Computed values

compound & symmetry & case & method & remark & result & experimental value \\
\hline
Cd2ZnCl6 & C2/m & - & PET-OMat-S+D3(BJ) (machine-learned potential) & without LO-TO splitting & highest zone-center phonon frequency 234 cm-1 & - \\
VTi2ZrN4 & P2/m & +1% biaxial strain in the (010) plane & DFT (PBEsol) & - & longest distance from Ti to its first shell of neighbours 2.155 Å; strain normal to the (010) plane -0.639 % & - \\
Sn3SiO8 & Cmmm & at 20 GPa & hybrid DFT (HSE06) & - & calculated band gap 3.8 eV & - \\
Mg2AuCd & Fm-3m & - & SCAN & - & density of states within about 0.2 eV of the Fermi level 0.259 states/eV per atom; mean Fermi velocity 13.51 10⁵ m/s & - \\
SnPb3 & P-4m2 & on the lattice of GePb3 & DFT-LDA & doubtful & mean Fermi velocity 6.669 10⁵ m/s & - \\
HfMoO5 & Pm & -0.75% biaxial strain in the (001) plane & DFT (PBEsol) & - & hole mass (harmonic mean over directions) 1.920 m_e; energy relative to the unstrained cell 1.483 meV/atom; mean in-plane stress, positive in tension -2.034 GPa & - \\
WNbSSe3 & P3m1 & - & optB88-vdW & - & density of states within about 0.2 eV of the Fermi level 0.524 states/eV per atom & - \\
Co2Pd3Si10 & I4/mmm & same cell size and shape as Co2Ni3Si10 & DFT (PBE) & - & calculated band gap 0.0 eV & - \\
IrWO5 & Amm2 & - & DFT (PBEsol) & - & density of states within about 0.2 eV of the Fermi level 0.236 states/eV per atom & - \\
LiCuI2 & Pmn21 & - & PET-OMAD-S (machine-learned potential) & - & shear modulus (Hill average) 8.84 GPa; Young's modulus (Hill average) 23.78 GPa & - \\
ordered W0.25Mo0.75S2 & Pmm2 & - & GLLB-SC & doubtful & mean electron effective mass 0.75 m_e & - \\
alpha-PbO2-type SnO2 & - & - & HSE06@PBE & - & calculated smallest direct gap 2.734 eV & SnO2 (Pbcn): band gap = 3.74 eV (film, optical transmission) \\
MoFe2B4 & Immm & (100) plane strained biaxially by +0.75% & DFT (PBE) & - & lattice constant a 2.967 Å; lattice constant b 3.116 Å; lattice constant c 12.69 Å; density 7.105 g/cm³; mean distance to the nearest neighbour 1.949 Å; shortest distance from Fe to its first shell of neighbours 2.077 Å & MoFe2B4 (Immm): a = 2.987, b = 3.097, c = 12.75 Å (single crystal, 293 K, single-crystal X-ray diffraction, on the paper's own axes) \\
ordered In0.75Ga0.25Se & P3m1 & - & LDA (VWN) & doubtful: the gap is so narrow that the bands may be crossed or inverted & calculated smallest direct gap 0.086 eV & - \\
ZnHgSeTe & Pmm2 & - & PET-OMat-S (machine-learned potential) & - & formation energy -0.4 eV/atom & - \\
Li2NbTaO6 & R3 & - & DFT (PBE) & - & formation energy -2.6 eV/atom & - \\
Mn3FeSi4 & R3 & uniaxial ε_[0001] = +2%, ε⊥ = 0 & DFT (PBE) & - & mean distance to the nearest neighbour 2.288 Å; shortest distance from Fe to its first shell of neighbours 2.295 Å; longest distance from Fe to its first shell of neighbours 2.780 Å & - \\
Mg3Sb2 & P-3m1 & -2.25% biaxial strain in the (0001) plane & GW (G0W0@PBEsol) & - & calculated smallest direct gap 1.971 eV & - \\
CoCuGaSb & Pmc21 & (001) plane strained biaxially by -1% & DFT (PBEsol) & - & longest distance from Ga to its first shell of neighbours 2.610 Å; strain normal to the (001) plane 1.388 % & - \\
ordered ZnS0.5Te0.5 & R3m & under biaxial strain of +1.6% in the (0001) plane, other dimensions fixed & DFT (PBEsol) & - & calculated band gap 0.3 eV & unstrained ZnS0.5Te0.5 (alloy): band gap = 2.36 eV \\
W2Mo2SeTe7 & P3m1 & (0001) plane strained biaxially by -2% & rev-vdW-DF2 & - & strain normal to the (0001) plane 1.044 % & - \\
ZnS & P63mc & (0001) plane strained biaxially by -1.6% & DFT (r2SCAN) & - & lattice constant a 3.749 Å; lattice constant c 50.26 Å; density 4.232 g/cm³; mean distance to the nearest neighbour 2.313 Å; shortest distance from Zn to its first shell of neighbours 2.313 Å; longest distance from Zn to its first shell of neighbours 2.327 Å & unstrained ZnS (16-layer polytype, P63mc): a = 3.82, c = 50.08 Å (diffraction); unstrained ZnS (wurtzite, P63mc): density = 4.102 g/cm³ \\
VW & R-3m & - & DFT (PBE) & - & formation energy 0.3 eV/atom & - \\
ordered Sn0.25Si0.25Ge0.5 & I-42d & (001) plane strained biaxially by +1.5% & DFT (PBE) & doubtful: the gap is so narrow that the bands may be inverted & hole mass (harmonic mean over directions) 0.040 m_e & - \\
TiZrTaSe6 & - & two-dimensional crystal, same cell size and shape as HfZrTaSe6 & DFT (PBE) & doubtful & density of states within about 0.2 eV of the Fermi level 0.508 states/eV per atom & - \\
ordered Hf0.25Zr0.75O2 & Immm & - & DFT (PBE) & - & volume 13 Å³/atom & - \\
KFeSe2 & C2/c & (001) plane strained biaxially by +2% & DFT (r2SCAN) & - & net magnetic moment 0.0 μB/atom & - \\
SnGe3Si8 & P3m1 & - & SevenNet-l3i5 (machine-learned potential) & - & lowest optical phonon at the zone centre (negative if imaginary) 46.80 cm⁻¹ & - \\
antiperovskite Ca3PbO & Pm-3m & - & DFT (r2SCAN) & - & bulk modulus 58 GPa & - \\
CaPbF4 & P4/nmm & - & PBE+D3(BJ) & - & volume 16 Å³/atom & - \\
WS2 & - & two-dimensional crystal & rSCAN & - & density of states within about 0.2 eV of the Fermi level 0.248 states/eV per atom & - \\
Hf2ZrCN2 & I4/mmm & - & PET-OMat-S (machine-learned potential) & without LO-TO splitting & highest zone-center phonon frequency 575 cm-1 & - \\